Calculated properties

Ga2AsSb (space group P3m1), neutral Sb-on-Ga antisite (Sb_{Ga}) (next to 1 As and 3 Sb), 36-atom cell by PBEsol (remark: doubtful: the moment doesn't fit the electron count, so bands are partly filled on this k-mesh) -> net spin moment of the cell 0.879 μB, largest spin moment on one atom 0.064 μB
CoFe (space group Cmmm), (100) facet, 4.2 Å film by r2SCAN (remark: doubtful: it includes the strain energy of another functional's geometry) -> surface energy 2.79 J/m²
Bi2O3 (space group P-421c), (001) facet, 5.5 Å film by r²SCAN+rVV10 -> electron affinity 3.90 eV
cotunnite-type PbF2 by r2SCAN -> lattice constant a 6.408 Å, lattice constant b 3.879 Å, lattice constant c 7.664 Å, density 8.549 g/cm³, mean distance to the nearest neighbour 2.441 Å, shortest distance between two atoms 2.436 Å; vs measured: a = 6.447, b = 3.902, c = 7.651 Å (cotunnite (alpha), powder, 300 K, Pnma setting, x-ray diffraction, on the paper's own axes), density 8.24 g/cm³ (α, orthorhombic)
TiVGe2 (space group Imm2), (100) facet, 8.0 Å film by PBE -> work function 3.92 eV
Sn3SiSSe7 (space group P1) by PBEsol (remark: doubtful: it includes the strain energy of another functional's geometry) -> energy of mixing from Sn4SSe7 and Si4SSe7 in the C2 structure -0.044 meV/atom
PdNiGeSi (space group Pmm2), (110) facet, 9.4 Å film by PBEsol (remark: doubtful: it includes the strain energy of another functional's geometry) -> surface energy 0.90 J/m²
Zr4TaNbW2C8 (space group P-1) by SevenNet-l3i5 (machine-learned potential) -> shear modulus (Hill average) 147.5 GPa, Young's modulus (Hill average) 376.4 GPa, highest zone-centre vibration of the computed cell 668.2 cm⁻¹, energy of mixing from Zr2NbWC4 and Zr2TaWC4 in the C2/m structure -0.471 meV/atom, Poisson's ratio (Hill average) 0.276, longitudinal speed of sound in a polycrystal 7.053 km/s
FeCoB (space group Ima2), (010) surface, 10.0 Å film by PBEsol -> surface energy 3.59 J/m²
ZrTi2 (space group P6/mmm), (10-10) facet, 16.1 Å film by PBEsol -> density of states within about 0.2 eV of the Fermi level 1.358 states/eV per atom
B2 IrAl (space group Pm-3m) by MACE-MPA-0 (machine-learned potential) -> volume 13.6 Å³ per atom
CuO (space group P42/mmc), substitutional N impurity at the O site (N_{O}), 25% N by r2SCAN -> lattice constant a 2.891 Å, lattice constant c 5.096 Å, mean distance from the doped site to its 4 nearest neighbours 1.897 Å, change in volume per atom -1.360 %
La4Mg3Zn (space group Im-3m) by r2SCAN -> density of states within about 0.4 eV of the Fermi level 0.952 states/eV per atom
HfZrS4 (space group P-3m1), I substituting for S (next to 3 Zr), 1 in 16 by LDA -> computed widest gap near the Fermi level 0.724 eV, computed gap between filled and empty levels 0.000 eV
Hg5SSe2Te2 (space group R3m) by PBE -> formation energy -0.14 eV per atom
β-GaS (space group P63/mmc), sheet, 3 layers by r²SCAN+rVV10 -> computed band gap 2.14 eV; vs measured: GaS (beta-GaS, hexagonal layered, P63/mmc): band gap 2.44 eV (few layers, 10.3 nm, spectroscopic imaging ellipsometry)
SnSiGe2 (space group R3m), neutral Sn vacancy (V_{Sn}), 28-atom cell, from the pure elements by PBEsol (remark: doubtful: it includes the strain energy of another functional's geometry) -> formation energy 2.17 eV
InAl4As4Sb (space group Imm2), substitutional Zn impurity at the Al site (Zn_{Al}) (site 2 of 4), 1 in 12 by PET-OMAD-S (machine-learned potential) -> substitution energy 0.61 eV
Hf2ZrS2Se4 (space group Cm), isolated sheet, 1 layer by HSE06@PBE -> electron affinity 4.66 eV
LuSi2TaO8 (space group I-4), neutral O vacancy (V_{O}) (site 1 of 2), 24-atom cell by HSE06@PBE -> computed widest gap near the Fermi level 2.926 eV, computed gap between filled and empty levels 2.926 eV
1T-HfS2, isolated sheet, 1 layer by r²SCAN+rVV10 (remark: doubtful: it includes the strain energy of another functional's geometry) -> formation energy -1.82 eV per atom
ThAu2Al2 (space group P4/nmm), neutral Au vacancy (4-fold site), 30-atom cell, from the pure elements by r2SCAN -> formation energy 2.02 eV
TaNbC2 (space group C2/m), (010) facet, 6.3 Å film by PET-OMat-S (machine-learned potential) -> surface energy 2.86 J/m²
BN (space group Fmm2), isolated sheet, 4 layers by HSE03 -> electron affinity 1.60 eV; vs measured: BN (cubic, F-43m): electron affinity -0.3 eV